First-principles data

crystal; symmetry; system; theory; remark; result; expt.
Sr8CoIrAu2; I4/mmm; -; BLYP; -; computed band gap 0.00 eV; -
Rb2TeO3; P321; using the Cs2TeO3 cell parameters; GGA-PBEsol; without LO-TO splitting; top optical phonon 728 cm⁻¹; -
ordered Ga0.25Al0.75As0.5P0.25Sb0.25; Pm; +0.5% (001) biaxial strain; GGA-PBEsol; -; lowest optical phonon at the zone centre (negative if imaginary) 50.87 cm⁻¹; -
Ba2Mg4P2SbAs; I4mm; -; DFT-LDA; -; volume 28.8 Å³ per atom; -
KAlS2; R-3m; -; PET-OMAD-S (machine-learned potential); -; "elastic constant C44 32.92 GPa; Poisson's ratio (Hill average) 0.234; longitudinal speed of sound in a polycrystal 6.177 km/s; transverse speed of sound in a polycrystal 3.642 km/s; elastic Debye temperature 442.0 K"; -
Mo2C; P-3m1; using the Ta2C cell parameters; r²SCAN; -; "resistivity from phonons at 300 K (in the basal plane) 23.61 μΩ cm; resistivity from phonons at 300 K (along c) 15.86 μΩ cm; electron-phonon coupling constant λ 0.623; electrons' mean free path at 300 K 4.127 nm"; "unstrained Mo2C (Pbcn): electron–phonon coupling constant 0.51 (polycrystal, by McMillan's formula, inverted McMillan formula); unstrained Mo2C (hexagonal, P63/mmc): resistivity 71 μΩ cm, resistivity 41 μΩ cm (single crystal, along c, approximate, annealed at 2200 C for 4 h)"
Au4AgSn3; Pmm2; -; HSE; -; lowest optical phonon at the zone centre (negative if imaginary) 25.49 cm⁻¹; -
TiNb3Cu2Al6; R3m; -; GGA-PBEsol; -; volume 14.9 Å³ per atom; -
Fr2CdTe2; Ibam; using the Fr2ZnTe2 cell parameters; HSE; -; computed smallest direct gap 2.605 eV; -
SrNi; P63/mmc; -; SevenNet-0 (machine-learned potential); -; volume 24.9 Å³ per atom; -
MnCo3Ni; Cm; -; MEAM (force field); -; "transverse speed of sound in a polycrystal 2.927 km/s; elastic Debye temperature 436.8 K"; -
Cu4TiTe4; I-42m; +0.75% [110] uniaxial strain; HSE; -; computed smallest direct gap 1.845 eV; -